When U2BiN2 (I4/mmm) ((001) biaxial strain, ε = +1.6%) is calculated with PBEsol, the unit-cell edge length a is 3.915 angstrom, the length of lattice vector c is 12.12 angstrom, the density is 12.75 g/cm^3, the mean nearest-neighbor separation is 2.470 angstrom, the shortest N nearest-neighbour distance is 2.243 angstrom and the maximum first-shell N–neighbour separation r_max is 2.243 angstrom. Experimentally, unstrained U2BiN2 (I4/mmm) has a = 3.929 Å.

When Ba2CaMgCd2P2As2 (Cm) is calculated with PBEsol, the electron band mass is 0.33 m₀.

We ran PBEsol on BaPdZn3 (Pm-3m) (under an applied pressure of 4 GPa) and found that its atomic volume is 21.6 A^3/atom.

We ran r²SCAN+D3(BJ) on C10H6Se2 (P-1) ((001) biaxial strain, ε_∥ = +2%, ε_⊥ = 0) and found that its strain energy per atom is 0.704 meV atom⁻¹ and its half-trace of the in-plane stress tensor (compression negative) is 0.442 GPa.

When YCo2NiGa4 (R-3m) (-1.5% uniaxial strain along [0001], other dimensions held) is calculated with PBEsol, the electronic density of states near the Fermi level (within about 0.2 eV) is 0.576 states/eV per atom, the strain energy per atom is 1.769 meV atom⁻¹ and the applied uniaxial stress (σ > 0 for tension) is -2.640 GPa.

We ran rev-vdW-DF2 on Ag2ZrCl6 (R-3) and found that its K_0 is 23 GPa.

When C28H30O2S2 (P-1) (at 1.5 GPa) is calculated with rVV10 (remark: doubtful: the cell isn't fully relaxed), the electron band mass is 1.43 m₀.

We ran PBEsol on CsKLiSb (P21/m) (fixed CsRbLiSb cell) and found that its mean nearest-neighbor separation is 3.208 angstrom and its average distance from the K site to its 14 nearest neighbors is 4.064 angstrom.

We ran SevenNet-l3i5 (machine-learned potential) on TiCrIr6 (P4/mmm) and found that its Hill-averaged shear modulus G_H is 146.5 GPa, its Hill Young's modulus E_H is 381.5 GPa, its elastic constant C11 is 544.8 GPa, its elastic constant C12 is 164.3 GPa, its elastic constant C13 is 252.9 GPa and its elastic constant C33 is 461.3 GPa.

We ran r2SCAN on α-Fe2O3 (under an applied pressure of 5 GPa) (remark: doubtful: the run may have ended in a false, metastable or unconverged electronic or spin state) and found that its unit-cell edge length a is 4.761 angstrom, its length of lattice vector c is 13.07 angstrom, its density is 6.199 g/cm^3, its mean nearest-neighbor separation is 1.880 angstrom, its shortest O nearest-neighbour distance is 1.880 angstrom and its maximum first-shell O–neighbour separation r_max is 1.947 angstrom. In experiments on Fe2O3 (hematite, R-3c) at ambient pressure, a = 5.04, c = 13.76 Å. In experiments on Fe2O3 (rhombohedral, R-3c) at ambient pressure, the density is 5.2749 g/cm³ (300 K).

When Ni2Cu4Al9 (P-3m1) (under an applied pressure of 10 GPa) is calculated with EAM (force field), the atomic volume is 14.4 A^3/atom.

When Au6In5Bi (R32) is calculated with HSE12, the atomic volume is 22.9 A^3/atom.

We ran r2SCAN on stannite Cu2CdSnTe4 (uniaxial [100] strain of +3%) and found that its strain energy per atom is 3.005 meV atom⁻¹ and its applied uniaxial stress (σ > 0 for tension) is 1.120 GPa.

When Co5Pt4Ni (P3m1) is calculated with r2SCAN, the net magnetic moment μ is 1.18 Bohr magnetons per atom.

We ran DD-RSH-CAM on AsFBr2 (Cm) and found that its calculated minimum vertical band gap is 5.213 eV.

We ran r²SCAN+rVV10 on CO2 (R-3c) (under an applied pressure of 1 GPa) and found that its calculated E_g is 7.23 eV.

When NbTe (P63/mmc) ((11-20) biaxial strain, ε_∥ = +2%, ε_⊥ = 0) is calculated with r2SCAN, the mean nearest-neighbor separation is 2.827 angstrom, the shortest Nb nearest-neighbour distance is 2.690 angstrom and the maximum first-shell Nb–neighbour separation r_max is 2.984 angstrom.

When Ni5Cu2Al7 (Cmmm) is calculated with AM05 (remark: doubtful: it includes the strain energy of another functional's geometry), the ΔE_f is -0.56 eV per atom.

When Sr3Ga (P4/mmm) is calculated with MS-B86bl, the calculated E_g is 0.00 eV.

We ran PBEsol on Hf3Zr2TiAu6 (Cmm2) and found that its electronic density of states near the Fermi level (within about 0.4 eV) is 0.526 states/eV per atom.

We ran r2SCAN on ThZrTiO6 (Cm) (uniaxial [100] strain of -0.8%) and found that its atomic volume is 13.8 A^3/atom.

When K2AgLaCl6 (Fm-3m) is calculated with HSE06@PBE, the calculated minimum vertical band gap is 5.348 eV.

We ran PBEsol on Mn2PtNiN (P4/mmm) (under an applied pressure of 10 GPa) and found that its electronic density of states near the Fermi level (within about 0.2 eV) is 0.953 states/eV per atom, its spin polarization near the Fermi level is 31.91 %, its Hill-averaged shear modulus G_H is 98.36 GPa, its Hill Young's modulus E_H is 259.0 GPa, its elastic constant C11 is 337.4 GPa and its elastic constant C12 is 147.1 GPa.

We ran mTASK on BiOF (R-3m) (under an applied pressure of 6 GPa) and found that its calculated minimum vertical band gap is 4.795 eV. In experiments on BiOF (P4/nmm) at ambient pressure, the band gap is 3.64 eV.

We ran r2SCAN on Be2Zn3Se5 (R3m) and found that its ΔE_f is -0.84 eV per atom.

When RbPbI3 (R-3c) is calculated with PET-OMat-S (machine-learned potential) (remark: without LO-TO splitting), the highest optical phonon frequency at Γ is 108 cm-1.

We ran SCAN+rVV10 on TiW2AlC2 (P63/mmc) ((0001) biaxial strain, ε = +3%) and found that its electronic density of states near the Fermi level (within about 0.4 eV) is 0.436 states/eV per atom.

We ran LDA on CaTiIrAl (F-43m) and found that its lowest ω_opt(Γ) (< 0 if imaginary) is 158.9 cm-1.

When NaBaTiBiO6 (F-43m) ((001) biaxial strain, ε = -1%) is calculated with PBEsol (remark: doubtful: two programs disagree under PBEsol), the calculated minimum vertical band gap is 1.047 eV.

When Hf2Sn (I4/mmm) is calculated with r2SCAN, the unit-cell edge length a is 3.663 angstrom, the length of lattice vector c is 9.688 angstrom, the density is 12.15 g/cm^3, the mean nearest-neighbor separation is 3.039 angstrom, the shortest Sn nearest-neighbour distance is 3.039 angstrom and the maximum first-shell Sn–neighbour separation r_max is 3.663 angstrom.

When α-WCl6 (under an applied pressure of 3 GPa) is calculated with vdW-DF-C09, the atomic volume is 21.1 A^3/atom. When WCl6 (R-3) at ambient pressure is measured, the volume is 25.50 Å³/atom (diffraction).

When Ti6NiAl (Pm-3) is calculated with r2SCAN, the electronic density of states near the Fermi level (within about 0.2 eV) is 1.235 states/eV per atom, the Hill-averaged shear modulus G_H is 34.10 GPa, the Hill Young's modulus E_H is 93.83 GPa, the elastic constant C11 is 204.1 GPa, the elastic constant C12 is 86.61 GPa and the elastic constant C44 is 23.31 GPa.